Calculated properties

Within hybrid DFT (HSE06), BaSi2O5 (P21/c) is found to have a computed smallest direct gap of 6.56 eV. SrB₅C₂N₂H₃ (Pc) was studied in hybrid DFT (HSE06), where its computed smallest direct gap equals 3.23 eV, its computed SOC-corrected band gap equals 3.05 eV, its mass per unit volume equals 2.65 g/cm³ and its energy relative to competing phases equals 42 meV atom⁻¹. Experiment gives GaAlO3 (alloy, R-3c) a band gap of 6.45 eV (film, XPS energy-loss onset). Within hybrid DFT (HSE06), GaAlO₃ (R3c) is found to have a computed smallest direct gap of 5.97 eV and a computed SOC-corrected band gap of 5.87 eV. Ca₃Gd₉Al₁₃Si₇O₄₄N₄ (C2) was studied in hybrid DFT (HSE06), where its computed smallest direct gap equals 4.47 eV.